Simulation summary

monoclinic LiPS$_{2}$ (space group Cc, no. 9) was studied in time-dependent LDA, where its energy of the dominant peak in the electron energy-loss spectrum from time-dependent DFT equals 19.2 eV.

tetragonal copper monochloride (space group P4$_{2}$/ncm, no. 138) (temperature: 600, doping: 21) was studied in a relaxation time of 10 fs in r²SCAN with spin-orbit coupling, where its maximum n-type power factor at 600 K (τ = 10 fs) equals 10.1 μW/(cm K²) and its p-type PF_max (600 K, τ = 10 fs) equals 38.2 μW/(cm K²).

Li3VSe4 (space group P-43m) was studied in r²SCAN, averaged at 300 K, where its direction-averaged hole mass equals 1.639 mₑ.

Within HSE06, tetragonal Sr$_{2}$GaNbO$_{6}$ (space group I4/m, no. 87) is found to have a theoretical band gap of 4.96 eV. When Sr2GaNbO6 (I4/m) is measured, the band gap is 3.8 eV (powder, diffuse reflectance).

cubic dititanium carbide was studied in r2SCAN, where its magnetization M equals 0.00 μ_B/atom.

trigonal Mg$_{6}$CoGe$_{2}$H$_{6}$ (space group P-3m1, no. 164) was studied in r2SCAN, where its enthalpy of formation equals -0.29 eV/atom.

tetragonal silver aluminium oxide (space group I-42d, no. 122) (gap: HSE06, wavelength: 532, thickness: 500) was studied in r2SCAN, where its theoretical Kane energy parameter of the lowest vertical band-to-band transition equals 0.25 eV.

Within Boltzmann equation in PET-MAD, on a structure that the potential relaxed and DFT didn't, RbAgHg3O4 (space group Cmme) (temperature: 300) is found to have a mean LTC at 300 K (phonon Boltzmann equation, machine-learned force field) of 0.58 W/(m·K), a MLIP-BTE lattice thermal conductivity κ$_{L}$ in the best-conducting direction at 300 K of 0.65 W/(m·K), a MLIP-BTE phonon thermal conductivity at 300 K, minimised over all directions of 0.45 W/(m·K), a highest-to-lowest directional ratio of lattice thermal conductivity κ$_{l}$ at 300 K obtained by solving the BTE with a machine learning potential (MLP) of 1.46, an average lattice thermal conductivity without isotope scattering at 300 K from the Boltzmann transport equation with a machine-learned interatomic potential of 0.58 W/(m·K) and an average phonon linewidth as a percentage of frequency at 300 K from a BTE calculation with a machine learning potential (MLP) of 6.4 %.

rhombohedral Y$_{5}$PdTe$_{4}$ (space group R-3m, no. 166) was studied in r2SCAN, where its theoretical band gap equals 0.00 eV.

Within r²SCAN, harmonic, cubic Pb$_{2}$Sm$_{2}$O$_{7}$ (space group Fd-3m, no. 227) (element: Sm) is found to have a one-dimensional root-mean-square displacement of samarium at 298 K from r2SCAN of 0.072 Å.

Within r2SCAN, cubic Na$_{2}$Au$_{6}$In$_{5}$ (space group Pm-3, no. 200) is found to have an enthalpy of formation of -0.34 eV/atom.

Within r2SCAN, dolomite-type MgSn(BO$_{3}$)$_{2}$ (remark: without LO-TO splitting) is found to have a top zone-centre optical mode of 1247 1/cm.

rhombohedral gallium monosulfide (space group R-3m, no. 166) was studied in r²SCAN+rVV10 with independent particles and HSE06's gap, where absorption reaches 1 per μm (remark: by direct transitions alone, 0.37 eV above the indirect gap), where its threshold energy hν for an absorption coefficient of 1 per micron equals 2.78 eV.

Within PBE with spin-orbit coupling, by independent particles and with the shift to HSE06's gap, pyrite-type platinum diarsenide (gap: HSE06, wavelength: 589, thickness: 500) is found to have a high-frequency dielectric constant in the independent-particle approximation with spin-orbit coupling of 22.28.

Within r²SCAN+rVV10, cubic Ac$_{3}$SnC (space group Pm-3m, no. 221) is found to have a volume of 32.0 A^3/atom.

tetragonal Pd$_{4}$AgInSi (space group P4/mmm, no. 123) was studied in PBEsol, where its electron-phonon resistivity at 300 K equals 9.1 μΩ·cm.

Within r²SCAN, from the Fermi surface, tetragonal CaPd$_{2}$P$_{2}$ (space group I4/mmm, no. 139) is found to have a mean intraband plasma frequency of 5.10 eV.

Within PBEsol, ZrCuSi (space group P63/mmc) is found to have a crystal density of 6.56 g/cm^3 and a density of states at the Fermi energy of 0.41 per eV per atom.

Within r²SCAN+rVV10, rhombohedral Bi$_{2}$SI (space group R-3m, no. 166) is found to have an enthalpy of formation of -0.32 eV/atom.

Na2Ca(SO4)2 (space group C2/c) was studied in HSE06, where its theoretical smallest direct band-gap energy E$_{g}$,dir equals 7.75 eV.

rhombohedral Ca$_{2}$Ga$_{2}$Sb (space group R-3m, no. 166) was studied in r²SCAN, from the Fermi surface, where its mean intraband plasma frequency equals 3.57 eV.

Within G0W0@r²SCAN, orthorhombic Li$_{2}$VO$_{3}$(OH) (space group Pmn2$_{1}$, no. 31) is found to have a minimum direct G0W0 band gap (r2SCAN starting point) of 6.98 eV and an E$_{g}$,dir − E$_{g}$ (G0W0 on r2SCAN) of 0.22 eV.

Within r²SCAN+D4, orthorhombic metaboric acid (space group Cmc2$_{1}$, no. 36) is found to have a crystal density of 2.90 g/cm^3 and an E$_{compound}$ − E$_{competing}$ phases of 93 meV/atom. Experimentally, HBO2 (metaborite, cubic, P-43n) has a density of 2.47 g/cm³.

cubic LaMgCd$_{2}$ (space group Fm-3m, no. 225) was studied in r2SCAN, where its electrical resistivity due to phonon scattering at 300 K in the direction of highest conductivity, calculated with r²SCAN equals 16.78 μΩ·cm, its resistivity ratio of the least conductive to the most conductive direction at the r2SCAN level equals 1, its phonon-limited resistivity at 77 K from the Ziman formula (r2SCAN) equals 3.46 μΩ·cm, its temperature coefficient of the phonon-limited resistivity at 300 K in r2SCAN equals 0.35 % per K, its Drude mean free time of electrons at 300 K from the r2SCAN functional equals 12.5 fs and its intraband plasma energy at the r2SCAN level equals 4.82 eV.

Within r²SCAN+rVV10, rhombohedral CaLaN$_{2}$H (space group R3m, no. 160) (remark: without LO-TO splitting) is found to have a top zone-centre optical mode of 3241 1/cm.

Within r²SCAN+rVV10, orthorhombic K$_{3}$Pd$_{2}$AuH$_{7}$ (space group Pmmm, no. 47) is found to have a volume of 13.4 A^3/atom.

Within r²SCAN+rVV10, orthorhombic Rb$_{2}$CuTaSe$_{4}$ (space group Fddd, no. 70) is found to have a crystal density of 5.02 g/cm^3, an E$_{compound}$ − E$_{competing}$ phases of -11 meV/atom and an E$_{coh}$ per atom of 4.23 eV/atom.

HoCuSnCl6 (space group P3) was studied in HSE06 (remark: 4f levels left out), where its theoretical smallest direct band-gap energy E$_{g}$,dir equals 4.34 eV.

monoclinic PdAu$_{2}$ (space group C2/m, no. 12) was studied in anisotropic Eliashberg theory in r²SCAN, where its anisotropic Migdal–Eliashberg critical temperature T$_{c}$ calculated with r²SCAN equals 0.0 K.

Within r2SCAN, tetragonal Li$_{2}$PdSi$_{2}$ (space group I4$_{1}$/amd, no. 141) is found to have a magnetization M of 0.00 μ_B/atom.

Within HSE06, monoclinic LiAgF$_{4}$ (space group C2/c, no. 15) is found to have a theoretical band gap of 3.76 eV.

orthorhombic Cu$_{4}$Te$_{4}$I (space group Immm, no. 71) was studied in r²SCAN+rVV10, where its enthalpy of formation equals -0.07 eV/atom.